We ran DFT-PBE on orthorhombic MgLi2 (Cmcm) and found that its volume is 20.5 Å³/atom.
When ε-indium sulfide is calculated with DFT-PBEsol, the volume is 22.0 Å³/atom. Measurements on it find a volume of 21.83 Å³/atom (diffraction).
When trigonal ZrHf3P4I4 (P3m1) is calculated with PBE+D3(BJ), the volume is 26.2 Å³/atom.
When monoclinic WNbTe4 (Cm) is calculated with PBE+D3(BJ), the volume is 24.5 Å³/atom.
We ran PET-OMat-S (machine-learned potential) on monoclinic Ni2MoHfSi8 (P2/m) and found that its volume is 15.1 Å³/atom.
We ran DFT-PBEsol on orthorhombic PtHfGe2 (Pmn2_1) and found that its volume is 17.5 Å³/atom.
When CsSbO3 (Pm-3m) is calculated with DFT-PBEsol, the volume is 14.2 Å³/atom.
When Mg2CdHg2S5 (I-4m2) is calculated with DFT (LDA), the volume is 23.5 Å³/atom.